DFT results

1. Te2SeSO8 (Cm), -2.4% uniaxial strain along [100], other dimensions held: hybrid DFT (HSE06) theoretical band gap 4.19 eV
2. Cu4LiAl (C2/m), -1% uniaxial strain along [001]: HISS (remark: doubtful: it relaxed to a cell whose proportions differ from the given one's by over 8%) theoretical band gap 0.00 eV
3. NiAs-type niobium monosulfide (P6_3/mmc), started as NiAs type: DFT (r2SCAN) theoretical band gap 0.00 eV
4. Zr2HfS5Te (P1), P1 order with 44% unlike pairs: HSE06+D3 theoretical band gap 1.39 eV
5. WCl3Br (C2/m), at 2 GPa: HSE06+D3 theoretical band gap 1.04 eV
6. AgCsS3 (C2/c), -1% biaxial strain in the (001) plane: evGW0@r2SCAN theoretical band gap 3.19 eV
7. lead metastannate (R-3), at 6 GPa: hybrid DFT (HSE06) theoretical band gap 3.63 eV; vs observed: PbSnO3 (Fd-3m) at ambient pressure: band gap = 2.8 eV (powder, UV-vis diffuse reflectance)
8. InGeS3 (C2/m): evGW0@r2SCAN theoretical band gap 1.98 eV
9. ZnAu3Y4 (P4/mmm), -1% biaxial strain in the (001) plane: DFT (r2SCAN) theoretical band gap 0.00 eV
10. Cu2CaSe2 (P-3m1): hybrid DFT (HSE06) theoretical band gap 1.83 eV
11. Al3Cu8CoTi4 (P4/mmm), +0.8% biaxial strain in the (001) plane: hybrid DFT (HSE06) theoretical band gap 0.00 eV
12. CuSrSe2 (Cmcm), +2.4% biaxial strain in the (001) plane, other dimensions held: DFT-PBEsol theoretical band gap 0.00 eV
13. beryllium silicon nitride (Pca2_1): HSE06@PBE theoretical band gap 6.10 eV
14. WSSe (R3m): DD-RSH-CAM theoretical band gap 1.58 eV; vs observed: WSSe (R3m): optical gap = 1.84 eV (film, 1 layer, photoluminescence band centre)
15. Tl2MgH4 (I4/mmm): LDA (VWN) theoretical band gap 0.00 eV
16. Cu2GeSe3 (Cc), +1.2% shear strain between [100] and [010]: DFT (r2SCAN) (remark: doubtful: the gap is so narrow that the bands may be crossed or inverted) theoretical band gap 0.07 eV; vs observed: unstrained Cu2GeSe3 (Cc): band gap = 0.81 eV (300 K, optical absorption edge)
17. lead telluride (Pm-3m): hybrid DFT (HSE06) theoretical band gap 0.00 eV; vs observed: PbTe (rock salt, Fm-3m): band gap = 0.19 eV (4 K, earlier experiment)
18. La2Ag3Al (Fmmm), +6.75% shear strain between [001] and [010]: hybrid DFT (HSE06) theoretical band gap 0.00 eV
19. BiIn2P (P-4m2): SCAN+rVV10 theoretical band gap 0.00 eV
20. hexagonal vanadium disilicide, +1% uniaxial strain along [0001]: DFT (r2SCAN) theoretical band gap 0.00 eV; vs observed: unstrained VSi2 (P6222): band gap = 0 eV (a metal, no gap)
21. Y4AsP2Sb (Cmmm): DFT (r2SCAN) theoretical band gap 0.00 eV
22. CH3SiNO (Pnma), at 6 GPa: PBEsol+D3(BJ) theoretical band gap 3.94 eV
23. 4H-GeC (P63mc), -3% uniaxial strain along [0001]: DFT (LDA) theoretical band gap 1.84 eV
24. inverse spinel magnesium orthotitanate (Imma), -1.5% biaxial strain in the (001) plane: GLLB-SC theoretical band gap 4.91 eV
25. Pt7Ni2 (Fmmm): DFT (LDA) theoretical band gap 0.00 eV
26. Ta2YLaO8 (C2), +2% biaxial strain in the (001) plane: HSE06@PBE theoretical band gap 6.05 eV
27. PbAg2BeSe4 (I-4): hybrid DFT (HSE06) theoretical band gap 0.62 eV
28. L10 FeNi: M06-SX theoretical band gap 0.00 eV
29. Ga2CuHf (Cmcm): HSE12 theoretical band gap 0.00 eV
30. CoTi (Pm-3m): GW (G0W0 from PBEsol) theoretical band gap 0.00 eV; vs observed: band gap = 0 eV (a metal, no gap)
31. 3R-Lu2CCl2, +2% uniaxial strain along [1-100]: r2SCAN+D3(BJ) theoretical band gap 1.19 eV
32. C19Cr2Fe3O19Sb2 (P-1), -2% uniaxial strain along [010]: TASK theoretical band gap 1.92 eV